PBE gives Si2 Ti1 Zr1 (Pmmm) (at 6 GPa) an a-axis lattice constant of 3.759 Å, a length of lattice vector b of 3.853 Å, a cell parameter along the c axis of 4.310 Å, a density of 5.194 g/cm3, a mean nearest-neighbour distance of 2.691 Å and a shortest bond length from Si to its first coordination sphere of 2.691 Å.
LDA predicts that Hf1 N3 Zr2 (P-3m1) has an a-axis lattice constant of 3.184 Å, a cell parameter along the c axis of 7.817 Å, a density of 9.752 g/cm3 and a mean nearest-neighbour distance of 2.239 Å.
PBEsol predicts that Co3 Ni3 Pt1 (R3m) has an a-axis lattice constant of 2.541 Å, a cell parameter along the c axis of 42.45 Å, a density of 11.50 g/cm3, a mean nearest-neighbour distance of 2.453 Å, a shortest bond length from Ni to its first coordination sphere of 2.431 Å and a largest Ni–ligand distance in the first coordination shell of 2.646 Å.
PBEsol predicts that CuPt-ordered InGaP2 (R3m) (-1.5% biaxial strain in the (0001) plane) has an a-axis lattice constant of 3.939 Å, a cell parameter along the c axis of 19.84 Å, a density of 4.607 g/cm3, a mean nearest-neighbour distance of 2.390 Å, a shortest bond length from In to its first coordination sphere of 2.478 Å and a largest In–ligand distance in the first coordination shell of 2.537 Å.
PBEsol predicts that Ge1 Hf1 O8 Zr2 (I-4) has an a-axis lattice constant of 4.992 Å, a cell parameter along the c axis of 10.41 Å, a density of 7.188 g/cm3, a mean nearest-neighbour distance of 1.943 Å, a shortest bond length from Zr to its first coordination sphere of 2.039 Å and a largest Zr–ligand distance in the first coordination shell of 2.225 Å.
PBEsol gives Sc3Ga2N5 (C2/m) an a-axis lattice constant of 9.690 Å, a length of lattice vector b of 4.438 Å, a cell parameter along the c axis of 6.796 Å, a density of 5.402 g/cm3, a mean nearest-neighbour distance of 2.114 Å and a lattice angle β of the conventional cell of 133.6 degrees.
PBEsol predicts that Hf1 Mo1 N2 (P-6m2) (at 9 GPa) has an a-axis lattice constant of 2.899 Å, a cell parameter along the c axis of 5.726 Å, a density of 12.05 g/cm3, a mean nearest-neighbour distance of 2.171 Å, a shortest bond length from N to its first coordination sphere of 2.138 Å and a largest N–ligand distance in the first coordination shell of 2.269 Å.
PBEsol predicts that Co2 Fe3 Ni2 (Cm) (+3% biaxial strain in the (010) plane) has an a-axis lattice constant of 8.645 Å, a length of lattice vector b of 3.865 Å, a cell parameter along the c axis of 4.746 Å, a density of 8.481 g/cm3, a mean nearest-neighbour distance of 2.380 Å and a shortest bond length from Ni to its first coordination sphere of 2.375 Å.
r2SCAN predicts that SiO2 (C2221) (+1% biaxial strain in the (001) plane) has an a-axis lattice constant of 4.993 Å, a length of lattice vector b of 8.933 Å, a cell parameter along the c axis of 8.210 Å, a density of 2.180 g/cm3, a mean nearest-neighbour distance of 1.608 Å and a shortest bond length from O to its first coordination sphere of 1.603 Å. Experimentally, SiO2 (C2221) has a = 5.034, b = 8.755, c = 8.212 Å (diffraction, on the paper's own axes). Experimentally, unstrained SiO2 (α-tridymite, C2221) has a density of 2.26 g/cm³.
PBEsol predicts that Mg1 S3 Te1 Zn3 (P3m1) (-1.5% uniaxial strain along [11-20]) has an a-axis lattice constant of 3.972 Å, a cell parameter along the c axis of 13.01 Å, a density of 4.195 g/cm3, a mean nearest-neighbour distance of 2.371 Å, a shortest bond length from Zn to its first coordination sphere of 2.300 Å and a largest Zn–ligand distance in the first coordination shell of 2.621 Å.
PBEsol predicts that corundum V<sub>2</sub>O<sub>3</sub> has an a-axis lattice constant of 4.774 Å, a cell parameter along the c axis of 14.23 Å, a density of 5.317 g/cm3, a mean nearest-neighbour distance of 1.947 Å, a shortest bond length from O to its first coordination sphere of 1.947 Å and a largest O–ligand distance in the first coordination shell of 2.012 Å. Measurements on it find a = 4.952, c = 14.005 Å (corundum, 298 K) and a density of 4.87 g/cm³ (293 K).
r2SCAN predicts that Mo1 N8 Nb7 (Pmm2) (+1.6% biaxial strain in the (010) plane) has an a-axis lattice constant of 3.006 Å, a length of lattice vector b of 11.08 Å, a cell parameter along the c axis of 5.201 Å, a density of 8.228 g/cm3, a mean nearest-neighbour distance of 2.210 Å and a shortest bond length from N to its first coordination sphere of 2.194 Å.
PBEsol predicts that LiScSTe (Pmm2) (-3% biaxial strain in the (001) plane) has an a-axis lattice constant of 4.049 Å, a length of lattice vector b of 4.818 Å, a cell parameter along the c axis of 4.302 Å, a density of 4.186 g/cm3, a mean nearest-neighbour distance of 2.463 Å and a shortest bond length from S to its first coordination sphere of 2.390 Å.
PBE predicts that Mo1 N6 Nb2 Ta2 W1 (P-6) has an a-axis lattice constant of 5.199 Å, a cell parameter along the c axis of 5.816 Å, a density of 11.12 g/cm3 and a mean nearest-neighbour distance of 2.075 Å.
PBE predicts that ZnCdHfGeO6 (R3) (+2.25% biaxial strain in the (0001) plane) has an a-axis lattice constant of 5.464 Å, a cell parameter along the c axis of 13.54 Å, a density of 7.471 g/cm3, a mean nearest-neighbour distance of 2.007 Å, a shortest bond length from O to its first coordination sphere of 1.942 Å and a largest O–ligand distance in the first coordination shell of 2.209 Å.
PBE gives Ni12PbSn3 (P4/mmm) an a-axis lattice constant of 3.742 Å and a cell parameter along the c axis of 14.97 Å.
PBE gives In3 N8 V3 (P-6) (-0.8% biaxial strain in the (0001) plane) an a-axis lattice constant of 8.595 Å, a cell parameter along the c axis of 3.306 Å, a density of 4.785 g/cm3, a mean nearest-neighbour distance of 1.856 Å, a shortest bond length from V to its first coordination sphere of 1.728 Å and a largest V–ligand distance in the first coordination shell of 1.880 Å.
PBE gives willemite-II Si<sub>3</sub>N<sub>4</sub> (+0.5% biaxial strain in the (111) plane) an a-axis lattice constant of 6.505 Å, a density of 3.385 g/cm3, a mean nearest-neighbour distance of 1.759 Å, a shortest bond length from N to its first coordination sphere of 1.758 Å, a largest N–ligand distance in the first coordination shell of 1.763 Å and a strain component in the direction normal to (111) of -0.208 %. Experiment gives unstrained Si3N4 (phase not stated) a density of 3.18 g/cm³ (whiskers).
PBEsol gives rock-salt HfN (Fm-3m) (+2.4% biaxial strain in the (111) plane) an a-axis lattice constant of 4.548 Å, a density of 13.61 g/cm3, a mean nearest-neighbour distance of 2.274 Å, a shortest bond length from N to its first coordination sphere of 2.274 Å, a largest N–ligand distance in the first coordination shell of 2.274 Å and a strain component in the direction normal to (111) of -2.158 %. Experimentally, unstrained HfN (Fm-3m) has a density of 13.8 g/cm³. Experimentally, unstrained HfN (cubic, Fm-3m) has a = 4.526 Å.
PBEsol gives PtCu3Al6 (Pm) (-2% uniaxial strain along [001]) an a-axis lattice constant of 5.038 Å, a length of lattice vector b of 4.185 Å, a cell parameter along the c axis of 7.024 Å, a density of 6.141 g/cm3, a mean nearest-neighbour distance of 2.467 Å and a shortest bond length from Pt to its first coordination sphere of 2.484 Å.
r2SCAN gives rock-salt BaS (Fm-3m) an a-axis lattice constant of 6.422 Å, a density of 4.249 g/cm3, a mean nearest-neighbour distance of 3.211 Å, a shortest bond length from S to its first coordination sphere of 3.211 Å and a largest S–ligand distance in the first coordination shell of 3.211 Å. As measured, it has a = 6.37 Å (rocksalt, 298 K) and a density of 4.3 g/cm³ (cubic, 293 K).
r2SCAN predicts that cubic SrSi<sub>2</sub> (-1.5% biaxial strain in the (111) plane) has an a-axis lattice constant of 6.489 Å, a density of 3.496 g/cm3, a mean nearest-neighbour distance of 2.650 Å, a shortest bond length from Sr to its first coordination sphere of 3.214 Å, a largest Sr–ligand distance in the first coordination shell of 3.383 Å and a strain component in the direction normal to (111) of 0.714 %. As measured, unstrained SrSi2 (SrSi2 type, P4332) has a = 6.54 Å. As measured, unstrained SrSi2 (cubic, P4332) has a density of 3.35 g/cm³.
PBE predicts that As1 Ga6 P5 (P3m1) (-1% biaxial strain in the (0001) plane) has an a-axis lattice constant of 3.873 Å, a cell parameter along the c axis of 19.41 Å, a density of 4.269 g/cm3, a mean nearest-neighbour distance of 2.382 Å, a shortest bond length from As to its first coordination sphere of 2.418 Å and a largest As–ligand distance in the first coordination shell of 2.483 Å.
PBEsol predicts that In1 N6 Sc5 (C2/m) has an a-axis lattice constant of 16.48 Å, a length of lattice vector b of 3.188 Å, a cell parameter along the c axis of 5.507 Å, a density of 5.152 g/cm3, a mean nearest-neighbour distance of 2.217 Å and a lattice angle β of the conventional cell of 109.3 degrees.
LDA gives Mg2AuAg (Fm-3m) (+3% biaxial strain in the (111) plane) an a-axis lattice constant of 6.535 Å, a density of 8.425 g/cm3, a mean nearest-neighbour distance of 2.743 Å, a shortest bond length from Mg to its first coordination sphere of 2.742 Å, a largest Mg–ligand distance in the first coordination shell of 2.858 Å and a strain component in the direction normal to (111) of -1.605 %.
r2SCAN predicts that B1 In1 Zr2 (P6<sub>3</sub>/mmc) has an a-axis lattice constant of 3.452 Å, a cell parameter along the c axis of 15.36 Å, a density of 6.453 g/cm3, a mean nearest-neighbour distance of 2.592 Å, a shortest bond length from B to its first coordination sphere of 2.379 Å and a largest B–ligand distance in the first coordination shell of 2.379 Å.
PBE predicts that MgAgAs-type LuAuSn has an a-axis lattice constant of 6.647 Å, a density of 11.10 g/cm3, a mean nearest-neighbour distance of 2.878 Å, a shortest bond length from Sn to its first coordination sphere of 2.878 Å and a largest Sn–ligand distance in the first coordination shell of 2.878 Å. When it is measured, a = 6.565 Å (X-ray diffraction).
rev-vdW-DF2 predicts that Br2 Ni2 O1 S1 (Pmm2) (at 4.5 GPa) has an a-axis lattice constant of 3.276 Å, a length of lattice vector b of 4.221 Å, a cell parameter along the c axis of 7.273 Å, a density of 5.371 g/cm3, a mean nearest-neighbour distance of 2.193 Å and a shortest bond length from Br to its first coordination sphere of 2.346 Å.
r2SCAN predicts that In2AsN (P-4m2) (-1% biaxial strain in the (001) plane) has an a-axis lattice constant of 3.888 Å, a cell parameter along the c axis of 5.609 Å, a density of 6.238 g/cm3, a mean nearest-neighbour distance of 2.327 Å, a shortest bond length from In to its first coordination sphere of 2.247 Å and a largest In–ligand distance in the first coordination shell of 2.247 Å.
PBE gives In4 S1 Te3 (Cmmm) an a-axis lattice constant of 7.116 Å, a length of lattice vector b of 12.11 Å, a cell parameter along the c axis of 11.95 Å, a density of 5.640 g/cm3 and a mean nearest-neighbour distance of 2.945 Å.
PBE gives BiSbSeTe2 (Imm2) (+1.5% uniaxial strain along [100]) an a-axis lattice constant of 4.510 Å, a length of lattice vector b of 6.277 Å, a cell parameter along the c axis of 22.20 Å, a density of 7.026 g/cm3, a mean nearest-neighbour distance of 3.067 Å and a shortest bond length from Sb to its first coordination sphere of 2.933 Å.
PBEsol predicts that Mg3 O4 Zn1 (R-3m) has an a-axis lattice constant of 2.992 Å, a cell parameter along the c axis of 29.22 Å, a density of 4.449 g/cm3, a mean nearest-neighbour distance of 2.106 Å, a shortest bond length from Mg to its first coordination sphere of 2.095 Å and a largest Mg–ligand distance in the first coordination shell of 2.111 Å.